Computed values

Task: estimate the DFT-LDA result for MnN₂Se₂ in #12 (120-degree spiral spin configuration).
Answer: DOS within ~0.4 eV of EF 0.422 states/eV per atom and maximum local spin moment 2.612 μB

Task: estimate the r2SCAN meta-GGA result for Y4In3GaO12 in P-1.
Answer: cell volume per atom 12.5 Å³ per atom

Q: What does r2SCAN meta-GGA give for AgInSe2 in Ama2?
A: The cell volume per atom is 28.2 Å³ per atom.
As measured, AgInSe2 (I-42d) has a volume of 27.27 Å³/atom (diffraction).

Task: estimate the HSE06+D3(BJ) result for C₁₆H₄F₁₀N₄ in #2 (under 4 GPa) (remark: doubtful).
Answer: hole effective mass (harmonic mean over directions) 3.123 m₀